First-principles data

SnSr2 (Fm-3m); PET-MAD-S 1.6 (machine-learned potential); G_Hill: 15.26 GPa; Young's modulus (Voigt–Reuss–Hill average): 37.56 GPa; elastic tensor component C11: 52.77 GPa; elastic tensor component C12: 8.42 GPa; elastic tensor component C44: 11.84 GPa; νH: 0.230
Al3Co4Ge (P4/mmm); HISS (remark: doubtful: the cells may be in different spin or electronic states, so their differences needn't come from the stated change; without LO-TO splitting); highest Γ-point phonon frequency: 341 1/cm
Ga2In2SSe3 (Pm), under biaxial strain of -1% in the (001) plane; rVV10 (remark: without LO-TO splitting); highest Γ-point phonon frequency: 283 1/cm
BiSCl (bismuth sulfide chloride) (P3m1); rev-vdW-DF2; density ρ: 5.464 g/cc; nearest-neighbor distance averaged over all atoms: 2.800 Å; cell length a: 4.028 Å; c lattice constant: 5.981 Å; average of the 6 shortest interatomic distances from the Bi site: 2.833 Å [observed: BiSCl (Pnma): density 6.04 g/cm³ (298 K, X-ray)]
ZnMg4Se5 (R3m); PBEsol; E_f: -1.09 eV per atom
Mg2Al2Se3Te2 (P-3m1); LDA+U; volume per atom: 24.9 Å^3/atom
TlBiF6 (R-3); HSE06; calculated minimum direct band gap: 4.381 eV
FeO (ferrous oxide) (P4_2/mmc), constrained to the CuO lattice; LDA+U (remark: doubtful; without LO-TO splitting); highest Γ-point phonon frequency: 786 1/cm [observed: unstrained FeO (rock salt, Fm-3m): highest zone-centre phonon 320 cm⁻¹ (inelastic neutron scattering)]
SnZnY2N4 (Pm); r²SCAN (remark: doubtful); hole eff. mass (directional harmonic avg.): 0.248 m0
AuLaS2 (Pnnm); BEEF-vdW (remark: doubtful); hole eff. mass (directional harmonic avg.): 0.847 m0
BaTiF6 (barium fluorotitanate) (R-3m); optB88-vdW; volume per atom: 14.7 Å^3/atom
B2 CuPd, at p = 12 GPa; SCAN; DOS near EF (about ±0.2 eV): 0.843 states/eV per atom; ⟨vF⟩: 3.482 10⁵ m/s
GaMnV (I4mm), +1.5% axial strain in the [001] direction; HSE06; volume per atom: 12.5 Å^3/atom
Al6P5As (P-4m2), -1.6% axial strain in the [001] direction; RS-DDH; calculated band gap: 2.06 eV
Y3MgN (Pm-3m), under biaxial strain of +1.5% in the (001) plane; optB86b-vdW (remark: doubtful: the average over energy may be far from the value at the Fermi level itself, and can even change the other way); DOS near EF (about ±0.2 eV): 1.027 states/eV per atom
VSe4 (P4/mcc), constrained to the NbSe4 lattice; LDA; DOS near EF (about ±0.2 eV): 0.368 states/eV per atom
Mo3WSe8 (P-6m2), -1.5% axial strain in the [11-20] direction; r2SCAN+D3(BJ); softest optical mode frequency at q = 0 (negative if unstable): 16.68 1/cm
PbS2 (lead disulfide) (Pnnm); HSE06; calculated band gap: 1.18 eV
Zr3Ge2Sn (P3m1); optB88-vdW; calculated band gap: 0.00 eV
Cu4ZnRh (F-43m), constrained to the RhAuCu4 lattice; HSE06; DOS near EF (about ±0.2 eV): 0.372 states/eV per atom
Au3Zn (P63/mmc); r2SCAN+rVV10; volume per atom: 16.4 Å^3/atom [observed: Au3Zn (Cmce): volume 16.26 Å³/atom (diffraction)]
Nb3Ru (Fm-3m); WC; DOS near EF (about ±0.2 eV): 0.533 states/eV per atom; ⟨vF⟩: 5.439 10⁵ m/s; energy relative to the P4/mmm phase: 4.83 meV atom⁻¹
Cu2Rh2ScHfSi4 (C222); PET-MAD-S 1.6 (machine-learned potential); volume per atom: 14.7 Å^3/atom
Ni3Mo (Pmmm), constrained to the MoPt3 lattice; r2SCAN+rVV10; DOS near EF (about ±0.2 eV): 1.391 states/eV per atom; ⟨vF⟩: 2.460 10⁵ m/s
MgCdZnO3 (P3m1); PET-MAD-S 1.6 (machine-learned potential); volume per atom: 13.2 Å^3/atom
Fr2PI3Br2 (Cm); PBEsol; mean high-frequency relative permittivity: 4.045; zero-frequency electronic refractive index (directional average): 2.011
SrCaP (P2/m); rVV10; volume per atom: 37.8 Å^3/atom
Pt3W (P6_3/mmc); HSE06; softest optical mode frequency at q = 0 (negative if unstable): 72.78 1/cm
NaMnCl3 (sodium manganese trichloride) (R-3), +3% equibiaxial strain in (11-20), other strain components zero; PBEsol+DMFT; maximum long-time d-shell magnetic moment in the paramagnetic phase: 4.889 Bohr magnetons; largest instantaneous d-electron local moment: 4.899 Bohr magnetons
Cd4SeTe3 (Pm), under biaxial strain of -1.5% in the (001) plane; vdW-DF3-opt1; calculated band gap: 0.28 eV
TaNb2TiN4 (P3m1); PBEsol; DOS near EF (about ±0.2 eV): 0.347 states/eV per atom; G_Hill: 212.2 GPa; Young's modulus (Voigt–Reuss–Hill average): 522.9 GPa; elastic tensor component C11: 594.8 GPa; elastic tensor component C12: 204.1 GPa; elastic tensor component C13: 132.7 GPa
Zn2CaP2 (P-3m1), under biaxial strain of +1.5% in the (0001) plane; TASK; calculated minimum direct band gap: 1.750 eV